Calculated properties

Calculations on Hf2Ta3VC6 (C2/m) with DFT-HSE06 yield a density of states within about 0.4 eV of the Fermi energy of 0.242 states/eV per atom.
With DFT-r2SCAN, we obtain for Pd3Ag2Sn (C2/m) an a-axis lattice constant of 4.275 Å, a lattice constant b of 12.48 Å and a unit-cell edge length c of 3.716 Å.
With DD-r²SCANH, we obtain for wolframite-type MgMoO4 a calculated largest gap near EF of 4.749 eV and a calculated HOMO-LUMO gap of 4.749 eV. Experimentally, MgMoO4 (C2/m) has a band gap of 4.97 eV (single crystal, optical absorption edge).
With DFT-r2SCAN, we obtain for S-site I (I_S) (site 2 of 2) in YAgS2 (P212121) (1 of 16 replaced) an energy of substitution of 1.89 eV.
Calculations on a (110)-oriented film of Sr4RhAg2 (thickness t ≈ 13 Å (ordered-cell indices)) with DFT (LDA) yield a density of states within about 0.2 eV of the Fermi energy of 0.660 states/eV per atom.
With SCAN+rVV10, we obtain for Ga6Al3As5TeSb3 (P3) (widely separated impurity pair) a calculated HOMO-LUMO gap of 0.000 eV.
With DFT-r2SCAN, we obtain for Mn3FeB2C2 (Pm) a bulk modulus B of 175 GPa.
Calculations on Co4NiPtAl6 (C2/m) with r²SCAN+rVV10 yield a density of states within about 0.4 eV of the Fermi energy of 0.319 states/eV per atom, a DOS spin polarization near EF of 35.69 % and a largest on-site spin moment of 0.838 Bohr magnetons.
Calculations on the (001) surface of LaTiO3 (C2/m) (11.7 Å thick film) with PBEsol+DMFT yield a maximum long-time d-shell magnetic moment in the paramagnetic phase of 0.128 Bohr magnetons and a largest unscreened (instantaneous) d-shell local moment of 1.250 Bohr magnetons.
Calculations on a neutral Al-site vacancy (V_Al) (site 2 of 2) in Zn3Al2Te6 (R3) (33 atoms per supercell) with DFT-r2SCAN yield a total spin magnetic moment of the cell of 1.06 Bohr magnetons and a largest on-site spin moment of 0.087 Bohr magnetons.
With PBEsol+DMFT, we obtain for Se substituting for O (6-fold site) in SrCu2O3 (Cmmm) (1 in 18) a maximum long-time d-shell magnetic moment in the paramagnetic phase of 0.737 Bohr magnetons and a largest unscreened (instantaneous) d-shell local moment of 0.931 Bohr magnetons.
With DFT-HSE06, we obtain for Si-site Bi (Bi_Si) (next to 4 Hf, 4 Nb and 1 Zr) in HfZrNb2Si2 (I4mm) (1 of 10 replaced) an energy of substitution of 1.85 eV.
With DFT-r2SCAN, we obtain for Y2Si3 (C2/m) a calculated band gap of 0.00 eV.
Calculations on neutral interstitial K (K_i) in KMnSbI6 (P312) (27 atoms per supercell) with DFT (LDA) (remark: doubtful: the moment doesn't fit the electron count, so bands are partly filled on this k-mesh) yield a total spin magnetic moment of the cell of 14.48 Bohr magnetons and a largest on-site spin moment of 4.629 Bohr magnetons.
Calculations on In substituting for Pd (8-fold site) in Sr2CaPd3Sb4 (C222) (1 in 9) with DFT-PBEsol yield a density of states within about 0.4 eV of the Fermi energy of 0.379 states/eV per atom.
Calculations on Te-site S (S_Te) (5-fold site) in a sheet of InSbTe2 (1 of 16 replaced) with DFT-r2SCAN yield a density of states within about 0.4 eV of the Fermi energy of 0.279 states/eV per atom.
With BEEF-vdW, we obtain for Cu-site Li (Li_Cu) in Cu3Zn (Pm-3m) (1 of 24 replaced) (remark: doubtful: it includes the strain energy of another functional's geometry) an energy of substitution of -0.33 eV.
With PET-OMat-S (machine-learned potential), we obtain for Zr-site Hf (Hf_Zr) in double perovskite MgLa2ZrO6 (1 of 4 replaced) an energy of substitution of -0.46 eV.
Calculations on the (11-20) surface of Cd4ZnSe2Te3 (R3m) (6.6 Å thick film) with AM05 yield a calculated direct gap Eg,dir of 1.696 eV.
Calculations on ScNi2Pt2Au (Imm2) with MACE-MPA-0 (machine-learned potential) yield an elastic Debye temperature θD of 297.5 K.
Calculations on the (101) surface of Zr4Ag (I4/mmm) (9.4 Å thick film) with DFT-HSE06 yield a WF of 3.31 eV.
Calculations on the (100) surface of Zn2AlNO2 (Cmc21) (14.2 Å film) with DFT-HSE06 yield a calculated direct gap Eg,dir of 3.373 eV.
Calculations on the (11-20) surface of La3GeS2 (P-3m1) (10.6 Å thick film) with r²SCAN+SOC yield a density of states within about 0.2 eV of the Fermi energy of 0.365 states/eV per atom.
With DFT-HSE06, we obtain for Se substituting for As in MgHgSi2As4 (I-4) (1 in 20) a calculated largest gap near EF of 1.326 eV and a calculated HOMO-LUMO gap of 0.000 eV.